* pyrite-type CdS₂ (Pa3̄, No. 205): PET-MAD-S 1.6 (machine-learned potential) bulk elastic modulus 62 GPa
* CoNiPCl (P3m1): PET-OMat-S (machine-learned potential) bulk elastic modulus 63 GPa
* fluorite-type HgF₂: LDA+U bulk elastic modulus 120 GPa; vs experiment: bulk modulus = 94.4 GPa (powder, high-pressure X-ray diffraction)
* Fe (Fm3̄m, No. 225): RPBE (remark: doubtful) bulk elastic modulus 265 GPa; vs experiment: Fe (Im-3m): bulk modulus = 170 GPa (isothermal)